Crystal & Symmetry & System & Method & Remark & Result & experiment \\
\hline
La3Y & P63/mmc & Lu substituting for Y, 1 in 6 & DFT-PBE & - & cell length a 7.504 Å; unit cell dimension c 5.984 Å; mean dopant-site bond length (CN = 12) 3.704 Å; volumetric strain based on volume per atom -0.400 % & - \\
WMoS3Se & P3m1 & neutral Mo-on-W antisite, 24-atom cell & PBE+D3(BJ) & - & mean outward displacement of first-shell atoms from the defect site -0.001 Å; largest displacement of a host atom 0.006 Å & - \\
SnAlCuO$_4$ & Imma, orthorhombic & neutral Cu interstitial, supercell size: 28 atoms & DFT-PBEsol & - & total magnetic moment per cell 0.931 Bohr magnetons; maximum spin magnetic moment on a single atom 0.312 Bohr magnetons & - \\
Lu2Si2O7 & C2/m & - & DFT-PBE & - & cell length a 6.764 Å; b-axis length 8.869 Å; unit cell dimension c 4.761 Å & a = 6.762, b = 8.835, c = 4.711 Å (293 K, X-ray diffraction, on the paper's own axes) \\
ZrHfCo$_4$Si$_3$Ge & Amm2, orthorhombic & - & DFT-PBEsol & - & volume per atom 13 Å³/atom & - \\
SnSSe & P21/m & - & PET-OMAD-S+D3(BJ) (machine-learned potential) & - & volume per atom 22 Å³/atom & - \\
In2GaAlO6 & Cm & - & WC & doubtful: it includes the strain energy of another functional's geometry & energy of mixing ΔE$_{mix}$ (reference states: Ga$_3$AlO$_6$ and In$_3$AlO$_6$, both in space group Cm) -8.479 meV per atom & - \\
BiSbTe$_3$ & R3m, rhombohedral & 2D slab, 1 layer thick & vdW-DF & - & IP 5.1 eV & - \\